[DFT-HSE06] orthorhombic Cd₆S₅Se (space group C222): computed widest DOS gap near the Fermi level EF = 2.003 eV, computed energy gap between occupied and unoccupied states = 2.003 eV
[DFT-PBEsol] rhombohedral Zn₄STe₃ (space group R3m): computed widest DOS gap near the Fermi level EF = 0.449 eV, computed energy gap between occupied and unoccupied states = 0.449 eV
[DFT-r2SCAN] monoclinic PdCu₃Au (space group Cm): cell volume per atom = 13.5 Å³ per atom
[DFT-PBEsol] Mg4Ir2GeSi (space group P-6m2), (11-20) surface, 10.5 Å film: computed energy gap = 0.00 eV
[DFT-r2SCAN] cubic barium disilicide (BaSi₂) (space group P4₃32): cell volume per atom = 25.5 Å³ per atom [experimental value: BaSi2 (P-3m1): volume 25.20 Å³/atom (diffraction)]
[DFT-HSE06] trigonal ScPtGa (space group P31m), cadmium at the gallium position, site fraction 1/9: energy of substitution = 1.05 eV
[TM] Pd3AuSn6 (space group R-3m), (11-20) surface, 8.8 Å film (remark: doubtful): near-Fermi-level density of states (DOS, window half-width ≈ 0.2 eV) = 0.450 states/eV per atom
[CAM-B3LYP] NaLiMgCoF6 (space group R3): vt (polycrystal) = 3.355 km/s, elastic Debye temperature θD = 501.9 K
[MACE-MPA-0 (machine-learned potential)] monoclinic Mg₂Zn₅O₇ (space group C2/m), aluminum at the zinc position (site 1 of 3), site fraction 1/15: energy of substitution = -2.48 eV
[rSCAN] rhombohedral SrBiO₃ (space group R3), neutral strontium monovacancy (site 1 of 2), 30-site supercell (remark: doubtful): total magnetic moment per cell = 0.252 μ_B, largest single-site spin moment (m_max) = 0.032 μ_B
[DFT-HSE06] orthorhombic Mg₂La₃Pt₂AuIn (space group Amm2): computed energy gap = 0.00 eV
[HISS] TiSn3S4Te4 (space group C2), V substituting for Sn (next to 2 S and 4 Te), 1 in 6: near-Fermi-level density of states (DOS, window half-width ≈ 0.4 eV) = 0.176 states/eV per atom
[WC] NaMoO2 (space group P-1), V substituting for Mo (site 2 of 2), 1 in 8 (remark: doubtful: it includes the strain energy of another functional's geometry): energy of substitution = -0.88 eV
[MACE-MPA-0 (machine-learned potential)] cubic Ti₂CrCo (110) (space group Fm-3m), t_film = 8.4 Å: γ_surf = 2.06 J/m^2
[DFT-r2SCAN] tetragonal HfTa₂V₃C₆ (space group P4mm), neutral tantalum monovacancy (site 1 of 2), 48-site supercell: near-Fermi-level density of states (DOS, window half-width ≈ 0.4 eV) = 0.382 states/eV per atom
[DFT-r2SCAN] tetragonal Zr₅RuFe₄ (101) (space group P4/mmm), t_film = 12.4 Å: near-Fermi-level density of states (DOS, window half-width ≈ 0.2 eV) = 0.814 states/eV per atom, spin polarization P close to the Fermi level = -22.52 %, largest single-site spin moment (m_max) = 3.034 μ_B